DFT results

At the r2SCAN+rVV10 level, RhSbAs (space group #14) shows a mean atomic volume of 19.5 Å^3/atom. According to r2SCAN+U, TiV15O24 (space group #1) has a mean atomic volume of 10.2 Å^3/atom. According to DFT (r2SCAN), Fe4Al3 (space group P1) has a mean atomic volume of 12.7 Å^3/atom. According to DFT (r2SCAN), Sc2Se2S (space group #12) has a mean atomic volume of 23.2 Å^3/atom. According to r2SCAN+rVV10, Ba3(PO4)2 (space group R-3m) has a mean atomic volume of 14.5 Å^3/atom. Experimentally, it has a volume of 14.64 Å³/atom (diffraction). According to HSEsol, In2GeTe4 (space group #82) has a mean atomic volume of 35.5 Å^3/atom. According to DFT (r2SCAN), thiospinel MnCr2S4 has a mean atomic volume of 18.4 Å^3/atom. As measured, MnCr2S4 (Fd-3m) has a volume of 18.45 Å³/atom (diffraction). According to DFT (r2SCAN), orthorhombic YFeO3 (space group Pnma) has a mean atomic volume of 11.2 Å^3/atom. When YFeO3 (Pnma) is measured, the volume is 11.19 Å³/atom (diffraction). According to r2SCAN+U, Na3Ni2O5 (space group #2) has a mean atomic volume of 9.9 Å^3/atom. According to DFT (r2SCAN), Ni6Si2B (space group #189) has a mean atomic volume of 10.0 Å^3/atom. As measured, Ni6Si2B (P-62m) has a volume of 10.38 Å³/atom (diffraction). At the DFT (r2SCAN) level, ZnBe3Se4 (space group #121) shows a mean atomic volume of 18.5 Å^3/atom. According to DFT (r2SCAN), Y2NiRu3 (space group #166) has a mean atomic volume of 17.0 Å^3/atom. According to DFT (r2SCAN), MgNb4O10 (space group #1) has a mean atomic volume of 11.8 Å^3/atom. At the r2SCAN+rVV10 level, Th4SiAs3 (space group #13) shows a mean atomic volume of 27.1 Å^3/atom. According to DFT (r2SCAN), CuAlCr4S8 (space group F-43m) has a mean atomic volume of 17.5 Å^3/atom. At the revTPSS level, Ni2TiIn (space group Fm-3m) shows a mean atomic volume of 13.7 Å^3/atom.